Calculated properties

NPa [Fm-3m], neutral hydrogen interstitial, 32-atom supercell | PBEsol | density of states within about 0.4 eV of the Fermi level 0.872 states/eV per atom
CoScSi [Pnma] | PBE | density of states within about 0.4 eV of the Fermi level 0.549 states/eV per atom
HfSi8TaTi2 [Pm], neutral hafnium-on-titanium antisite defect (site 2 of 2), 24-atom supercell | optB86b-vdW | density of states within about 0.4 eV of the Fermi level 0.360 states/eV per atom
Ir4Ni3PdGe3Si5 [Pm] | r2SCAN | density of states within about 0.4 eV of the Fermi level 0.279 states/eV per atom | energy of mixing from Ir4Ni4Ge3Si5 and Ir4Pd4Ge3Si5 in the Pm structure 4.945 meV/atom
Y3Au2 [P4/mbm], neutral Au vacancy, 30-atom cell | r2SCAN | density of states within about 0.4 eV of the Fermi level 1.062 states/eV per atom
C6NbSi5 [P3m1], substitutional boron impurity at the carbon site (site 4 of 6), 1 in every 24 substituted | PBEsol | density of states within about 0.4 eV of the Fermi level 0.227 states/eV per atom
orthorhombic PtSi [Pnma], Al substituting for Si, 12.5% Al | LAK | density of states within about 0.4 eV of the Fermi level 0.205 states/eV per atom
Nb2Zr [Fd-3m] | optB88-vdW | density of states within about 0.4 eV of the Fermi level 1.505 states/eV per atom
AlNTi2 [Cmcm], neutral titanium vacancy, (10-10) biaxial strain ε = -0.5% (indexed on the ordered crystal's axes), 32 atoms per cell | r²SCAN+rVV10 | density of states within about 0.4 eV of the Fermi level 0.400 states/eV per atom
MoS2Se2V [P3m1], neutral hydrogen interstitial, 24-atom supercell | optB86b-vdW | density of states within about 0.4 eV of the Fermi level 0.257 states/eV per atom | spin polarisation near the Fermi level -11.93 % | net spin moment of the cell 2.113 μB | largest spin moment on one atom 0.593 μB
FeAl [R-3m] | r2SCAN | density of states within about 0.4 eV of the Fermi level 0.975 states/eV per atom | spin polarisation near the Fermi level -79.04 % | largest spin moment on one atom 0.848 μB [expt.: FeAl (Pm-3m): ordered moment 0 μB (for Fe)]
CGaTi2 MAX phase [P63/mmc], substitutional lead impurity at the gallium site, doped with 12.5% lead | PBE | density of states within about 0.4 eV of the Fermi level 0.370 states/eV per atom
CSi6Sn [R3m], substitutional bismuth impurity at the tin site, 1 in every 4 substituted | LDA | density of states within about 0.4 eV of the Fermi level 0.165 states/eV per atom
C3HfNbTa [P3m1], substitutional zirconium impurity at the tantalum site, 1 in every 4 substituted | PBEsol | density of states within about 0.4 eV of the Fermi level 0.280 states/eV per atom
NaTl-type LiZn, substitutional gallium impurity at the zinc site, 1 in every 16 substituted | LDA | density of states within about 0.4 eV of the Fermi level 0.284 states/eV per atom
hcp Zn, (10-10) surface plane, 13.7 Å thick film | PBE+D3 | density of states within about 0.4 eV of the Fermi level 0.271 states/eV per atom